Calculated properties

MnSe (manganese monoselenide) (No. 36) was studied in vdW-DF-C09, where its net magnetization equals 0.00 μB/atom.
CrNiF₆ (No. 148) was studied in HSE06, where its net magnetization equals 0.00 μB/atom.
CoPtF₆ (No. 148) (P = 3 GPa) was studied in HISS, where its net magnetization equals 0.38 μB/atom.
Ba2OsBiO6 (R-3) (+0.75% uniaxial strain along [1-100]) was studied in r2SCAN (remark: not the ground state), where its net magnetization equals 0.30 μB/atom.
Within PBEsol, Ni₈Sn (No. 139) ((001) in-plane biaxial strain of -1.5%) is found to have a net magnetization of 0.25 μB/atom.
Cs₂VMnF₆ (No. 225) (fixed Rb₂VMnF₆ cell) was studied in HSE06, where its net magnetization equals 0.20 μB/atom.
Within MGGAC, Ti₃RhCo₂ (No. 123) (remark: doubtful) is found to have a net magnetization of 0.43 μB/atom.
TiFeO₃ (No. 38) was studied in HISS, where its net magnetization equals 0.80 μB/atom.
Co₄AlIn₂Ge (No. 47) ((001) in-plane biaxial strain of +3%) was studied in GAM, where its net magnetization equals 0.34 μB/atom.
CrCuSi₂Te₆ (No. 146) was studied in HISS, where its net magnetization equals 0.50 μB/atom.
Na2CrSnI6 (R3) was studied in HSE06, where its net magnetization equals 0.40 μB/atom.
AcCuF₆ (No. 12) was studied in r²SCAN+rVV10, where its net magnetization equals 0.00 μB/atom.
Ag2TiInO4 (C2/m) was studied in LDA (remark: not the ground state), where its net magnetization equals 0.00 μB/atom.
PdCo8 (I4/mmm) was studied in PBEsol+SOC, where its net magnetization equals 1.52 μB/atom.
CoPd3Ni4 (P4/mmm) was studied in PBEsol+SOC, where its net magnetization equals 0.67 μB/atom.
Within r2SCAN, SrCaIr₂Fe₂Ge₄ (No. 21) is found to have a net magnetization of 0.54 μB/atom.
Within optB88-vdW, Y₂Mn₂CSi₂ (No. 12) (P = 1.5 GPa) is found to have a net magnetization of 0.25 μB/atom.
Within HSE06, eta-trimanganese dinitride (No. 139) (-1.6% [001] uniaxial strain) is found to have a net magnetization of 0.00 μB/atom.
Within optB88-vdW, L12 Pt₃Ni (No. 221) (shear strain of +4.5% between the [110] and [001] directions) (remark: doubtful) is found to have a net magnetization of 0.30 μB/atom.
FeCo₅ (No. 189) was studied in HSE06 (remark: doubtful: the cell isn't fully relaxed), where its net magnetization equals 2.20 μB/atom.
Within AM05, NaFeO₆Cl (No. 149) is found to have a net magnetization of 0.22 μB/atom.
L12 Fe₃Pt (No. 221) (+2.4% biaxial strain in (110), no Poisson relaxation) was studied in r²SCAN+rVV10, where its net magnetization equals 2.37 μB/atom. As measured, unstrained Fe3Pt (Cu3Au type, Pm-3m) has a saturation moment per atom of 2.24 μB (0 K, ordered state).
Within rVV10, Ge₂NiF₆ (No. 147) is found to have a net magnetization of 0.22 μB/atom.
Within PBEsol, Sc₂TiTe₄ (No. 65) (fixed Sc₂HfTe₄ cell) is found to have a net magnetization of 0.15 μB/atom.
Within MS-B86bl, VPd₂Pt (No. 123) is found to have a net magnetization of 0.30 μB/atom.
L21 MnIr₂Al was studied in vdW-DF2, where its net magnetization equals 1.00 μB/atom.
Within r2SCAN, TiCo2Pt (P4/mmm) (-2.25% biaxial strain in the (001) plane, other dimensions held) (remark: doubtful) is found to have a net magnetization of 0.46 μB/atom.
Within HSE06, magnesiocoulsonite (MgV₂O₄) ((001) in-plane biaxial strain of +1%) (remark: not the ground state) is found to have a net magnetization of 0.57 μB/atom.
Cs3RbNi2O4 (Amm2) was studied in PBEsol+U, where its net magnetization equals 0.40 μB/atom.
FeCoNi3 (Cm) was studied in r²SCAN+rVV10, where its net magnetization equals 1.34 μB/atom.
Within rVV10, CuSeO₃ (cupric selenite) (No. 2) (remark: not the ground state) is found to have a net magnetization of 0.20 μB/atom. Measurements on CuSeO3 (Pnma) find a saturation moment per atom of 0.16 μB (powder, SQUID magnetometry in 1 T).
Within LDA, MnGa2S2O2 (C2) (remark: not the ground state) is found to have a net magnetization of 0.71 μB/atom.